LaTa2Ru3 (space group P4/mmm) by LAK → mean atomic volume 18.8 Å³ per atom
LiAl2NbO6 (space group R3) by HSE → calculated minimum direct band gap 5.195 eV
RaS2 (space group C2/c) by GGA-PBEsol → formation energy from the elements -1.40 eV per atom
Sn2PbGeSe2Te2 (space group Pm), +1.6% isotropic strain within the (001) plane by r2SCAN+rVV10 (remark: without LO-TO splitting) → top zone-centre optical mode 194 cm-1
Al6AsP3Sb2 (space group P1) by PET-MAD-S 1.6+D3(BJ) (machine-learned potential) → bulk modulus B 68 GPa
InAlWO6 (space group P-31c), (0001) plane strained biaxially by +3%, remaining dimensions unchanged by GGA-PBEsol → energy relative to the unstrained structure 27.60 meV/atom, direction-averaged in-plane stress σ_ip (positive for tension) 12.55 GPa
Hf2PdN (space group R-3m) by TM → mean density of states in a window of roughly ±0.2 eV centred on E_F 0.536 states/eV per atom, mean carrier speed at the Fermi energy 4.069 10⁵ m/s
CGe2Si5 (space group I-42m), +0.75% [110]/[001] shear strain by GGA-PBEsol → energy relative to the unstrained structure 0.271 meV/atom, shear stress τ 0.658 GPa
MoZn7 (space group Fm-3m) by PET-OMat-S (machine-learned potential) → mean atomic volume 15.0 Å³ per atom
NbV3Au4 (space group I4/mmm) by HSE (remark: doubtful: the cells may be in different spin or electronic states, so their differences needn't come from the stated change) → excess enthalpy over a mechanical mixture of P4/mmm NbAu and P4/mmm VAu -246.5 meV/atom
TiMo2Mn (space group F-43m) by RPA@PBEsol (remark: doubtful: it includes the strain energy of another functional's geometry) → formation energy from the elements -0.13 eV per atom
AgCuAl (space group Cc) by HSE → mean density of states in a window of roughly ±0.2 eV centred on E_F 0.255 states/eV per atom
In4Al2P3Sb3 (space group P3m1) by r²SCAN → lattice constant a 4.316 Å, unit-cell edge length c 21.16 Å, ρ 4.726 g/cm^3, mean NN distance 2.574 Å
1T-TaS2, +3.6% [11-20] uniaxial strain by rVV10 → mean atomic volume 20.3 Å³ per atom [measured: unstrained TaS2 (Fmm2): volume 35.06 Å³/atom (diffraction)]
Fe3PtNi2 (space group P3m1) by PBEsol+DMFT → largest persistent d-electron local moment in the paramagnet 2.385 μB, highest instantaneous on-site magnetic moment of the d electrons 2.672 μB
ScAgS2 (space group R-3m) by r²SCAN → ρ 3.915 g/cm^3, mean NN distance 2.406 Å, lattice constant a 3.775 Å, unit-cell edge length c 22.36 Å, avg. NN distance at the Ag site (2 neighbors) 2.349 Å
CsPS2 (space group R-3m) by DD-RSH-CAM → calculated minimum direct band gap 2.099 eV
In2CuGa3O6 (space group C2/m), -3% isotropic strain within the (001) plane by r2SCAN+SOC → mean density of states in a window of roughly ±0.4 eV centred on E_F 0.208 states/eV per atom
SrTiF5 (space group C2/c), at 6 GPa by AM05 → magnetic moment 0.14 μ_B/atom
CaTiPt2Ge (space group I-4m2) by GGA-PBEsol → elastic stiffness coefficient c33 212.8 GPa, elastic stiffness coefficient c44 37.18 GPa, Drude plasma energy ħω_p averaged over directions 3.397 eV, ab-plane unscreened plasma frequency 3.489 eV, ħω_p,c 3.203 eV, direction-averaged ρλ 15.33 10⁻¹⁶ Ω m²
half-Heusler TiIrAs (space group F-43m) by LDA → calculated band gap E_g 0.86 eV
La2N (space group P-3m1) by HSE → lowest Γ-point phonon frequency excluding acoustic modes (imaginary reported as negative) 95.18 cm-1
Cr3Si (space group Pm-3n), -3.6% biaxial strain in the (001) plane, other dimensions held by r²SCAN → mean NN distance 2.242 Å, minimum distance from Si to its nearest neighbors 2.415 Å, distance from silicon to the furthest atom in its first coordination sphere 2.486 Å
Li4HCl2Br (space group P2/m) by r²SCAN → avg. NN distance at the Li site (6 neighbors) 2.562 Å
HfZr5Al3N3 (space group Cm), at the lattice parameters of HfZr5Ga3N3 by HSE → calculated band gap E_g 0.00 eV
ScZn2GaAl (space group Imm2) by r²SCAN (remark: without LO-TO splitting) → top zone-centre optical mode 298 cm-1
WCuAl (space group Imma), on the lattice of TaCuAl by HISS → calculated band gap E_g 0.00 eV
Nb3WO8 (space group Pm-3m), uniaxial ε_[111] = +2.4%, ε_⊥ = 0 by SevenNet-l3i5 (machine-learned potential) → lowest Γ-point phonon frequency excluding acoustic modes (imaginary reported as negative) -217.1 cm-1
CuSn2 (space group Fm-3m) by LDA → formation energy from the elements 0.00 eV per atom
CsCl-type LaAg by HSE (remark: without LO-TO splitting) → top zone-centre optical mode 97 cm-1
HfSeS (space group P3m1) by evGW0@PBEsol → calculated band gap E_g 1.54 eV
Au2In3Sb (space group P-4m2) by HISS → mean atomic volume 24.2 Å³ per atom